Simulation summary

DFT (r2SCAN) run on NaCd2GaS4 (I-42m, no. 121) finished: energy above hull = 10 meV/atom, cohesive energy = 3.20 eV/atom, density = 3.82 g/cm³
DFT (r2SCAN) run on TlPb4Sb3O13 (R3m) finished: field gradient Vzz (Tl) = 8.58 ×10²¹ V/m², field gradient's asymmetry (Tl) = 0.00, field gradient Vzz (Sb) = -11.8 ×10²¹ V/m², field gradient's asymmetry (Sb) = 0.03, quadrupole coupling size (Sb) = 154 MHz, highest NQR line (Sb) = 46.3 MHz
DFT (r2SCAN) run on Sc3P2Te (P-3m1, no. 164) finished: absorption of a small sphere in water (400 to 700 nm) = 11 μm²/μm³, absorption of a small sphere in water (700 to 1350 nm) = 8.1 μm²/μm³
r2SCAN+U+rVV10 run on NaAgMoBr6 (P-31c, no. 163) finished: energy above hull = 79 meV/atom, density = 4.70 g/cm³
r2SCAN+U+rVV10 shifted to the HSE06 gap run on Ag2MnSnBr6 (R-3, no. 148) finished: refractive index at long wavelengths = 2.20, electronic permittivity = 4.84, refractive index at 589 nm = 2.32, birefringence at long wavelengths = 0.022, birefringence at 589 nm = 0.028, Abbe number = 13
DFT (r2SCAN) run on Na4CuAgP2 (C2/m) finished: electrons per atom (filled shells, Cu 3d) = 9.8, band centre from the valence band top (filled shells, Cu 3d) = -2.42 eV, electrons per atom (filled shells, Ag 4d) = 9.8, band centre from the valence band top (filled shells, Ag 4d) = -4.75 eV, electrons per atom (filled shells, P 3p) = 4.5, band centre from the valence band top (filled shells, P 3p) = -1.83 eV
DFT (r2SCAN) run on BaRhAs2 (Cmcm, no. 63) finished: interband ε2 (0.5 eV) = 47, interband ε2 (0.75 eV) = 33, interband ε2 (1 eV) = 20, interband ε2 (1.25 eV) = 17, interband ε2 (1.5 eV) = 14, interband ε2 (2 eV) = 15
DFT (r2SCAN) run on ScGaAl2S6 (C2/c, no. 15) finished: mean Bader charge (Sc) = 1.90 e, mean Bader charge (Ga) = 1.43 e, mean Bader charge (Al) = 2.35 e, mean Bader charge (S) = -1.34 e
r2SCAN+rVV10 run on Rb2Li2CaBr6 (C2/m, no. 12) finished: hole mass (along b) = 1.4 m_e, hole mass (at 12° from c) = 1.9 m_e, hole mass (at 12° from the normal to the bc plane) = 22 m_e
DFT (r2SCAN) run on La3Zn2Ga (Cmmm, no. 65) finished: absorption of a small sphere in water (400 to 700 nm) = 18 μm²/μm³, absorption of a small sphere in water (700 to 1350 nm) = 4.3 μm²/μm³
DFT (r2SCAN) run on Ti3CoAl3Si2 (P-62m, no. 189) finished: field gradient Vzz (Ti) = 1.18 ×10²¹ V/m², field gradient's asymmetry (Ti) = 0.75, quadrupole coupling size (Ti) = 7.06 MHz, highest NQR line (Ti) = 1.42 MHz, field gradient Vzz (Co) = -1.29 ×10²¹ V/m², field gradient's asymmetry (Co) = 0.00
DFT (r2SCAN) run on LiHgRhF6 (P-31c, no. 163) finished: volume = 12.8 Å³ per atom
r2SCAN+rVV10 run on C16H15IN2 (P-1, no. 2) finished: volume = 10.2 Å³ per atom
DFT (r2SCAN) run on CuAuAl4 (P4/mmm, no. 123) finished: mean Bader charge (Cu) = -3.21 e, mean Bader charge (Au) = -3.53 e, mean Bader charge (Al) = 1.69 e
DFT (r2SCAN) run on LiNdGe2 (Pnma, no. 62) finished: wavelength (dip in reflectance) = 690 nm, reflectance (dip in reflectance) = 44 %
DFT (r2SCAN) run on CaPd6In5 (Cmmm, no. 65) finished: colour CIELAB (L*) = 74, colour CIELAB (a*) = 3, colour CIELAB (b*) = 4, colour CIELAB (C*) = 5
r2SCAN+rVV10 run on BaCrSe3 (C2221, no. 20) finished: net magnetic moment = 0.00 μB per atom
hybrid DFT (HSE06) run on Tl2Fe2Br7 (Cm, no. 8) finished: sizes of the largest moments within atomic spheres (Fe) = 3.92 μB, sizes of the largest moments within atomic spheres (Br) = 0.14 μB
r2SCAN+SOC run on Pb2LaSbO6 (R-3, no. 148) finished: valence spin splitting = 0.00 meV, valence spin splitting coefficient α = 0.00 eV Å, conduction spin splitting = 0.00 meV, conduction spin splitting coefficient α = 0.00 eV Å
r2SCAN+rVV10 run on radtkeite Hg3S2ICl finished: electrons per atom (filled shells, Cl 3p) = 5.7, band centre from the valence band top (filled shells, Cl 3p) = -1.86 eV
r2SCAN shifted to the HSE06 gap run on Zr3(AsO4)4(O2)2 (P-1, no. 2) finished: refractive index at 589 nm (at 21° from a) = 1.67, refractive index at 589 nm (at 12° from c) = 1.69, refractive index at 589 nm (at 24° from b) = 1.74
r2SCAN+rVV10 run on CsYbCoS3 (Cmcm, no. 63) finished: states at the Fermi level = 0.51 per eV per atom
DFT (r2SCAN) run on Ti2CoPt9 (P4/mmm) finished: states at the Fermi level = 0.57 per eV per atom
DFT (r2SCAN) run on NaAs (P212121, no. 19) finished: hole mass (along a) = 0.67 m_e, hole mass (along c) = 0.80 m_e, hole mass (along b) = 1.2 m_e
DFT (r2SCAN) run on AgAuZn4 (F-43m, no. 216) finished: states at the Fermi level per eV per atom of its element (Ag 4d) = 0.026, states at the Fermi level per eV per atom of its element (Au 5d) = 0.047, states at the Fermi level per eV per atom of its element (Zn 3d) = 0.004
r2SCAN+rVV10 run on NpH2F4 (P2/m, no. 10) finished: other spins edge below the valence band top = 2.75 eV, other spins edge above the conduction band bottom = 1.04 eV
DFT (r2SCAN) run on Sc2IrCu (P4/mmm, no. 123) finished: absorption of a small sphere in water (400 to 700 nm) = 20 μm²/μm³, absorption of a small sphere in water (700 to 1350 nm) = 7.4 μm²/μm³
DFT (r2SCAN) run on Gd2(SO4)3 (R-3c, no. 167) finished: energy above hull = 12 meV/atom, cohesive energy = 5.28 eV/atom, density = 3.32 g/cm³ [experiment: Gd2(SO4)3 (phase not stated): density 4.139 g/cm³ (287.6 K)]
hybrid DFT (HSE06) run on AcAgPb (P63mc, no. 186) finished: computed band gap with spin-orbit coupling = 0.00 eV
hybrid DFT (HSE06) run on zirconium tungstate (C2/m, no. 12) finished: computed band gap = 4.78 eV [experiment: ZrW2O8 (P213): band gap 4.0 eV]
DFT (r2SCAN) run on La3Ni2Zn2 (C2/m, no. 12) finished: nearest neighbours (Ni–Ni) = 2.51 Å, nearest neighbours (Ni–Zn) = 2.56 Å, nearest neighbours (La–Ni) = 2.80 Å
DFT (r2SCAN) run on VCoIrAl (F-43m) finished: mean Bader basin volume (V) = 9.1 Å³, mean Bader basin volume (Co) = 13.2 Å³, mean Bader basin volume (Ir) = 24.5 Å³, mean Bader basin volume (Al) = 5.0 Å³